Calculated properties

V3CAs (Cmcm) / r2SCAN+rVV10 / formation energy -0.62 eV/atom
Lu$_2$SnTe$_4$ (P4$_1$22, tetragonal) / r2SCAN+rVV10 / formation energy -1.15 eV/atom
LiBaSb (Pnma, orthorhombic) / r2SCAN meta-GGA / formation energy -1.14 eV/atom
Li$_2$TiF$_4$ (Fd$\bar{3}$m, cubic) / r2SCAN+U / formation energy -3.09 eV/atom
BrF$_5$ (Pnma, orthorhombic) / r2SCAN meta-GGA / formation energy -0.99 eV/atom
Si$_3$H$_3$OBr$_7$·2H$_2$O (P1, triclinic), spin-paired calculation / r2SCAN+D4 / formation energy -0.92 eV/atom
ordered Cs$_{0.5}$Li$_{0.5}$F (Fd$\bar{3}$m, cubic) / r2SCAN meta-GGA / formation energy -2.92 eV/atom
Fr3AlCl6 (P21/m) / r2SCAN+rVV10 / formation energy -2.14 eV/atom
Tl$_4$WO$_5$ (Cc, monoclinic) / r2SCAN meta-GGA / formation energy -1.40 eV/atom
Y$_2$UO$_6$ (P$\bar{3}$m1, trigonal) / r2SCAN meta-GGA / formation energy -3.72 eV/atom
CuBe$_3$ (P6$_3$/mmc, hexagonal) / r2SCAN meta-GGA / formation energy -0.07 eV/atom
Mn$_7$TaO$_{12}$ (Im$\bar{3}$, cubic) / r2SCAN meta-GGA / formation energy -1.96 eV/atom
B1 ScS / DFT (PBE) / formation energy -1.89 eV/atom [measured: formation enthalpy -413 kJ/mol (powder, 298 K, mass-loss Knudsen effusion)]
CuFeS$_2$ (P$\bar{4}$2m, tetragonal) / r2SCAN meta-GGA / formation energy -0.47 eV/atom [measured: CuFeS2 (tetragonal, I-42d): formation enthalpy -190.4 kJ/mol (298 K)]
KV$_4$O$_5$ (P1, triclinic) / r2SCAN+U / formation energy -2.14 eV/atom
Sr$_3$AgFe$_2$O$_8$ (Pmm2, orthorhombic) / r2SCAN meta-GGA / formation energy -2.08 eV/atom
RbCuFeS$_2$ (I$\bar{4}$m2, tetragonal) / r2SCAN+rVV10 / formation energy -0.80 eV/atom
Ta$_4$GaC$_3$ (P6$_3$/mmc, hexagonal), spin-paired calculation / r2SCAN meta-GGA / formation energy -0.66 eV/atom
MnCl2 (P42/nmc) / r2SCAN+U / formation energy -1.56 eV/atom [measured: MnCl2 (R-3m): formation enthalpy -482.4 kJ/mol (298 K)]
K2CuNiF6 (I4/mmm) / r2SCAN+U / formation energy -2.53 eV/atom
ScOs2O6 (C2/m) / r2SCAN meta-GGA / formation energy -1.82 eV/atom
TlAgS2 (Pna21) / r2SCAN+rVV10 / formation energy -0.20 eV/atom
Eu$_3$BrCl$_5$ (P3m1, trigonal) / r2SCAN+rVV10 / formation energy -2.72 eV/atom
Hf$_6$Zr$_2$C (Fm$\bar{3}$m, cubic) / r2SCAN meta-GGA / formation energy -0.16 eV/atom